We ran DFT-r2SCAN on RbMo3S3 in P63/m and found that its ratio of the second-greatest to the greatest of the three principal plasma energies is 0.01, its mean ε2 of the transitions between bands from 800 to 2500 nm is 0.1, its mean absorption of a small sphere in water from 700 to 1350 nm is 0.9 μm² per μm³ and its mean absorption of a small sphere in water from 400 to 700 nm is 4.8 μm² per μm³.

When Cu₃NaP in P4/nmm, #129 (spin-unpolarized) is calculated with r2SCAN+rVV10, the energy of formation is -0.19 eV/atom.

When Zn₁₂As₂S₁₅ in Cm, #8 is calculated with r2SCAN+rVV10, the density is 3.97 g/cm³, the energy above competing phases is 41 meV/atom and the cohesive energy is 3.29 eV/atom.

When SnPbO₃ in R3c, #161 is calculated with DFT-PBEsol, the volume is 13.6 Å³/atom. Experimentally, SnPbO3 (Fd-3m) has a volume of 15.39 Å³/atom (diffraction).

We ran r2SCAN+rVV10 on HfRaS₃ in I4/mcm, #140 and found that its static permittivity is 53.3.

When Cu₂Li₃P₂ in P6₃mc, #186 is calculated with DFT-r2SCAN, the volume is 14.5 Å³/atom.

When ordered Cs₀.₅Rb₀.₅Br₃ in I422, #97 (gap: HSE06, wavelength: 589, thickness: 500) is calculated with r2SCAN with spin-orbit coupling, by independent particles and with the shift to HSE06's gap, at 589 nm, the refractive index at 589 nm, if that lies below the direct gap with spin-orbit coupling is 2.38 and the birefringence at 589 nm, if that lies below the direct gap with spin-orbit coupling is 1.092.

We ran DFT-r2SCAN on GaPtZr in F4̄3m, #216 and found that its volume is 19.9 Å³/atom.

When AgAuS in P21/m is calculated with r2SCAN+rVV10, the net moment is 0.00 μB/atom.

When ZnNaP in P4/nmm, #129 is calculated with HSE06, of the electrons alone, at long wavelengths, the birefringence is 0.416 and the refractive index is 2.760.

We ran optB86b-vdW on ReNbSe₄ in Pmma, #51 and found that its density is 7.86 g/cm³.

We ran DFT-r2SCAN on PbRb₂F₆ in P3̄m1, #164 and found that its static permittivity is 7.1.

When Tl₆TeS₂ in P31m, #157 is calculated with r2SCAN+rVV10, the density is 8.53 g/cm³, the energy above competing phases is 7 meV/atom and the cohesive energy is 2.92 eV/atom.

We ran r2SCAN+rVV10 on IrCaSi₃ in I4mm, #107 and found that its net moment is 0.00 μB/atom.

We ran phonons at Γ and the response to a field (r2SCAN+rVV10) on HfGeTe₄ in Cmc2₁, #36 (temperature: 600, bands: hse06, carriers: holes, doping: 19) and found that its static permittivity, as AMSET was given it is 16.5 and its polar phonon's effective energy is 15 meV.

When La2IrI in P63/mmc is calculated with r2SCAN+rVV10, the net moment is 0.00 μB/atom.